First-principles data

trigonal TiLaO3 (space group P-3m1) (at 5 GPa) was studied in SevenNet-0 (machine-learned potential), where its volume per atom equals 12.7 Å3/atom. Experimentally, TiLaO3 (Pm-3m) at ambient pressure has a volume of 12.05 Å³/atom (diffraction). monoclinic PbSi3C2Ge2 (space group Pm) was studied in DFT (PBE), where its volume per atom equals 17.0 Å3/atom. Within DFT (PBEsol), trigonal Al2Ta3Zr3C4 (space group P3m1) is found to have a volume per atom of 14.3 Å3/atom. orthorhombic Ru3MoZr2Si3 (space group Amm2) (-0.75% biaxial strain in the (001) plane) was studied in DFT (r2SCAN), where its volume per atom equals 15.1 Å3/atom. Within vdW-DF-C09, rhombohedral Bi2Au2PNCl2 (space group R3m) (at 4.5 GPa) is found to have a volume per atom of 21.4 Å3/atom. Within DFT (PBE), orthorhombic Pb4SSeTe2 (space group Pmm2) is found to have a volume per atom of 32.0 Å3/atom. tetragonal NiBe12 (space group I4/mmm) was studied in PW91, where its volume per atom equals 8.0 Å3/atom. Ni2Ge (space group P63/mmc) (at 10 GPa) was studied in DFT (PBE), where its volume per atom equals 11.3 Å3/atom. Within PET-MAD-S 1.6 (machine-learned potential), delta-HAlO2 (space group Pmn21) is found to have a volume per atom of 7.1 Å3/atom. Measurements on HAlO2 (Pmn21) find a volume of 7.05 Å³/atom (diffraction). hexagonal BN (space group P-6m2) (-0.5% uniaxial strain along [11-20]) was studied in GFN1-xTB (tight binding), where its volume per atom equals 9.2 Å3/atom. Experiment gives unstrained BN (F-43m) a volume of 5.91 Å³/atom (diffraction). rhombohedral Al2S3 (space group R3) was studied in DFT (PBEsol), where its volume per atom equals 20.9 Å3/atom. Within DFT (PBEsol), Fe2CoPt2Ni3 (space group Pmm2) is found to have a volume per atom of 11.9 Å3/atom. AgSn4 (space group P-6m2) was studied in SevenNet-l3i5 (machine-learned potential), where its volume per atom equals 26.0 Å3/atom. Within DFT (PBE), CuPt-ordered AlGaAs2 (+2.4% biaxial strain in the (0001) plane) is found to have a volume per atom of 24.5 Å3/atom. tetragonal RhSrBaO4 (space group I4mm) was studied in DFT (PBE), where its volume per atom equals 14.9 Å3/atom. tetragonal AgLi3Cl3Br (space group I4mm) (-1% uniaxial strain along [110]) was studied in PBE+D3, where its volume per atom equals 19.2 Å3/atom.